First-principles data

Compound & Space group & System & Method & Remark & Result & expt. \\
\hline
V$_{2}$TiSe$_{6}$ & - & v$_{Se}^{0}$ (next to 2 Ti and 1 V) in a sheet, 27 atoms per supercell & DFT (r2SCAN) & - & vertical distance between the top and bottom atoms 3.272 Å; average outward breathing displacement of the defect's nearest neighbours 0.297 Å; displacement d$_{max}$ of the most displaced host atom 0.337 Å & - \\
zinc-blende CdS & - & I$_{S}$, 12.5% I substitution & hybrid DFT (HSE06) & - & calculated largest E$_{g}$ near the Fermi energy 1.741 eV; calculated occupied-unoccupied gap 0.000 eV & undoped CdS (zincblende, F-43m): band gap 2.4 eV (300 K, direct) \\
Al$_{2}$PtRh$_{2}$IrMn$_{2}$ & No. 115 & - & N12 & - & near-Fermi-level density of states (DOS, window half-width ≈ 0.4 eV) 0.384 states/eV per atom; DOS spin polarization near E$_{F}$ 33.15 %; maximum atom-resolved spin moment 3.493 μ_B & - \\
LaCN$_{2}$F & - & (110)-oriented film, film thickness ~13 Å, plane indexed on the ordered lattice, H replacing the outermost F atoms & hybrid DFT (HSE06) & - & ionisation energy 5.94 eV & - \\
Ir3Rh5 & P4/mmm & (110) surface, 9.5 Å film & HISS & doubtful: it includes the strain energy of another functional's geometry & γ$_{surf}$ 3.13 J m-2 & - \\
BaYb2NiO5 & Immm & - & SevenNet-l3i5 (machine-learned potential) & - & atomic volume 13.0 Å³/atom & volume 13.11 Å³/atom (diffraction) \\
Ni$_{9}$W$_{4}$ & No. 166 & - & PET-OMat-S (machine-learned potential) & - & bulk modulus B$_{0}$ 249 GPa & - \\
GaZn$_{2}$AgS$_{2}$Se$_{2}$ & No. 8 & - & DFT-PBEsol & - & isotropic shear modulus μ (Hill approximation) 23.76 GPa; VRH-averaged elastic modulus E 63.61 GPa; Poisson's ratio (Voigt–Reuss–Hill average) 0.339; isotropic aggregate V$_{P}$ 4.387 km/s; polycrystalline shear wave velocity 2.167 km/s; Debye characteristic temperature from elastic data 259.4 K & - \\